First-principles data

When CaMnFeP₂ (No. 119) (-1% biaxial strain parallel to (001)) is calculated with PBEsol, the volume is 14.0 Å³ per atom.
We ran MACE-MPA-0 (machine-learned potential) on Ga₂SiO₅ (No. 62) and found that its volume is 11.7 Å³ per atom.
We ran PET-OMAD-S (machine-learned potential) on W₂MoO₉ (No. 65) (-1% biaxial strain parallel to (010)) and found that its volume is 14.8 Å³ per atom.
When Pb₂Zn₃P₂O₂ (No. 139) (uniaxially strained by -1.2% along [100]) is calculated with PET-OMat-S+D3(BJ) (machine-learned potential), the volume is 16.5 Å³ per atom.
We ran PBE on SrAl₂HfO₆ (No. 155) and found that its volume is 10.5 Å³ per atom.
When triclinic BiTaO₄ (5 GPa) is calculated with MACE-MPA-0 (machine-learned potential), the volume is 13.4 Å³ per atom. When BiTaO4 (Pnna) at ambient pressure is measured, the volume is 13.72 Å³/atom (diffraction).
When BiScO₃ (No. 25) is calculated with MACE-MPA-0 (machine-learned potential), the volume is 15.7 Å³ per atom. As measured, BiScO3 (C2) has a volume of 13.73 Å³/atom (diffraction).
When IrCoAl₂ (No. 123) is calculated with MACE-MPA-0 (machine-learned potential), the volume is 12.7 Å³ per atom.
We ran PBEsol on LaYIn2O6 (P3m1) (at 9 GPa) and found that its volume is 12.6 Å³ per atom.
When La₄Al₃FeO₁₂ (No. 229) is calculated with PBE (remark: doubtful), the volume is 11.1 Å³ per atom.
When In₄Ga₄P₅As₃ (No. 1) is calculated with PET-MAD-S 1.6 (machine-learned potential), the volume is 23.8 Å³ per atom.
When La₂PbZrO₆ (No. 148) is calculated with PBE+U, the volume is 16.8 Å³ per atom.
We ran PBEsol on ordered Sn₀.₅Ge₀.₅ (No. 119) (+0.8% biaxial strain parallel to (001)) and found that its volume is 28.8 Å³ per atom.
We ran rev-vdW-DF2 on h-BN (uniaxially strained by +1.2% along [11̄00]) and found that its volume is 9.0 Å³ per atom. In experiments on unstrained BN (P63/mmc), the volume is 9.04 Å³/atom (diffraction).
We ran PET-OMat-S (machine-learned potential) on Na₂HgI₄ (No. 82) (+1% biaxial strain parallel to (001)) and found that its volume is 46.9 Å³ per atom.
We ran PBE+D3 on AlB5As6 (Amm2) and found that its volume is 19.6 Å³ per atom.